DFT results

tetragonal ordered W$_{0.1}$Mo$_{0.9}$ (P4/mmm) was studied in PET-OMat-S (machine-learned potential), where its average volume per atom equals 16 Å³ per atom. Within HSE06 hybrid DFT, trigonal ordered Rb$_{0.5}$K$_{0.5}$CdAs (P-3m1) is found to have an average volume per atom of 32 Å³ per atom. Within SevenNet-l3i5 (machine-learned potential), monoclinic TiCr$_{3}$C$_{2}$N$_{2}$ (C2/m) is found to have an average volume per atom of 9 Å³ per atom. Within DFT (PBEsol), orthorhombic CoPtNi$_{3}$Al$_{3}$ (Amm2) is found to have an average volume per atom of 12 Å³ per atom. Within r2SCAN+D3(BJ), monoclinic Bi$_{2}$Se$_{2}$Te (Cm) is found to have an average volume per atom of 31 Å³ per atom. Experimentally, Bi2Se2Te (R-3m) has a volume of 29.43 Å³/atom (diffraction). Within r2SCAN meta-GGA, orthorhombic YSc$_{3}$AlN$_{5}$ (Imm2) is found to have an average volume per atom of 12 Å³ per atom. Within revTPSS, B82-Zr$_{2}$Al (P6$_{3}$/mmc) is found to have an average volume per atom of 20 Å³ per atom. orthorhombic LiHTe (Pmc2$_{1}$) was studied in SevenNet-0 (machine-learned potential), where its average volume per atom equals 22 Å³ per atom.